First-principles data

crystal  space group  system  theory  V/N [Å^3/atom]  measured
PdTe2  Pa-3  -  r²SCAN+rVV10  24.3  PdTe2 (P-3m1): volume = 23.90 Å³/atom (113 K, diffraction)
TaVSe5  Pm  at 1 GPa  PBE  24.7  -
CdZnSSe  P3m1  -  PBEsol+U  23.3  -
HfO2  Pbcn  -  PET-MAD-S 1.6 (machine-learned potential)  12.2  HfO2 (P21/c): volume = 11.53 Å³/atom (diffraction)
HfTi3O8  C2/m  -1% biaxial strain in the (100) plane  PBEsol  10.8  -
LaZn3PAs2  P-6m2  -  LDA  26.7  -
TiMoS3Se  P3m1  -  LDA  18.0  -
Ge2SnSiO8  Immm  -  MACE-MPA-0 (machine-learned potential)  10.0  -
CsO  P-62m  -  PBEsol+D3  23.6  CsO (Immm): volume = 26.11 Å³/atom (diffraction)
Si3C  R3m  -3% uniaxial strain along [1-100]  LDA  13.6  -
SiGe3  P-6m2  +2% uniaxial strain along [1-100]  GFN1-xTB (tight binding)  23.9  -
SnGe2Si2  Cm  -  PBEsol  23.7  -